* orthorhombic GaScYN3 (Imm2), +3% (001) biaxial strain: GGA-PBEsol directionally averaged hole effective mass (harmonic mean) 0.422 m_e, strain energy 25.31 meV/atom, direction-averaged in-plane stress σip (positive for tension) 11.17 GPa
* HfZr3O8 (Pmm2), -2% biaxial strain in the (001) plane: GGA-PBEsol conduction-band effective mass 0.83 m_e
* tetragonal ordered Mg0.5Cd0.25Zn0.25O (P4/mmm), -1% (100) biaxial strain: WC strain energy 1.892 meV/atom, direction-averaged in-plane stress σip (positive for tension) -2.794 GPa
* Ga2PAs (P-4m2): PBE+D4 θD from elastic constants 377.0 K
* orthorhombic ordered Sn0.25Ge0.25Si0.5O2 (Imm2): GGA-PBE E_f -1.90 eV per atom
* Sr2CuS3 (P-6): GGA-PBE density of states within about 0.2 eV of the Fermi energy 0.650 states/eV per atom, spin polarisation near the Fermi level -39.53 %, maximum site-projected spin moment 0.333 Bohr magnetons
* orthorhombic IrRuNb2O8 (Cmmm): GGA-PBE unit-cell edge length a 6.589 Å, length of lattice vector b 6.673 Å, unit-cell parameter c 6.261 Å, theoretical density 7.323 g/cm³, mean nearest-neighbour (NN) spacing 2.018 Å
* trigonal Pt2Pd (P-3m1), at the lattice parameters of PdNi2: GGA-PBEsol lowest zone-center optical phonon frequency (negative if imaginary) 121.6 cm⁻¹
* trigonal AlB3N2As2 (P3m1): r2SCAN+rVV10 E_f -0.13 eV per atom
* sinoite (Si2N2O): GGA-PBEsol directionally averaged hole effective mass (harmonic mean) 2.376 m_e
* cubic MgS (F-43m): MACE-MPA-0 (machine-learned potential) E_f -1.42 eV per atom; vs experiment: MgS (Fm-3m): formation enthalpy = -346 kJ/mol, or -1.79 eV/atom (298.15 K)
* 3C-SiC: PW91 mean atomic volume 10.5 Å^3/atom; vs experiment: volume = 10.35 Å³/atom (diffraction)
* trigonal ordered Si0.5Sn0.5 (P3m1), -1.5% (0001) biaxial strain: HSE calculated E_gap 0.78 eV
* SnPb5Si2 (P3m1): PET-OMat-S (machine-learned potential) C44 10.61 GPa
* orthorhombic RuAsP (Pmn2_1), uniaxial strain ∥ [001]: -2.25%: PET-MAD-S 1.6+D3(BJ) (machine-learned potential) mean atomic volume 15.2 Å^3/atom
* orthorhombic Al3PAs2 (Imm2): SevenNet-l3i5 (machine-learned potential) θD from elastic constants 381.9 K
* RuIrSi4 (R-3m), -0.5% biaxial strain in the (0001) plane: PW91 density of states within about 0.2 eV of the Fermi energy 0.547 states/eV per atom
* tetragonal GaNiCo2N (P4/mmm): LDA density of states within about 0.2 eV of the Fermi energy 0.751 states/eV per atom, spin polarisation near the Fermi level -12.62 %, maximum site-projected spin moment 0.574 Bohr magnetons
* Hg3Se2Te (P-3m1): GGA-PBEsol (remark: doubtful) density of states within about 0.2 eV of the Fermi energy 0.481 states/eV per atom
* hexagonal PtTe (P6_3/mmc), P = 1 GPa: GGA-PBEsol density of states within about 0.2 eV of the Fermi energy 0.533 states/eV per atom, mean magnitude of the group velocity on the Fermi surface 6.893 10⁵ m/s
* tetragonal Ti4LaSr2NaO12 (P-42m), +0.8% (001) biaxial strain: PET-OMat-S (machine-learned potential) mean atomic volume 12.2 Å^3/atom
* tetragonal CSi7 (P-4m2): r²SCAN theoretical density 2.495 g/cm³, mean nearest-neighbour (NN) spacing 2.217 Å, unit-cell edge length a 3.649 Å, unit-cell parameter c 10.43 Å, mean bond length between the C site and its 4 nearest neighbours 2.076 Å
* hexagonal Hg2La (P6/mmm): r²SCAN (remark: without LO-TO splitting) highest optical phonon frequency at Γ 118 cm⁻¹
* B1 CdS: GGA-PBEsol Voigt–Reuss–Hill shear modulus 37.97 GPa, polycrystalline Young's modulus (Hill) 99.07 GPa, C11 144.8 GPa, C12 54.27 GPa, C44 33.77 GPa, Poisson's ratio (Hill) 0.304; vs experiment: CdS (P63mc): Poisson's ratio = 0.364 (isotropic average of measured elastic constants); CdS (hexagonal, P63mc): shear modulus = 15 GPa (293 K, polycrystal average from single-crystal data), Young's modulus = 42 GPa (polycrystal, 293 K)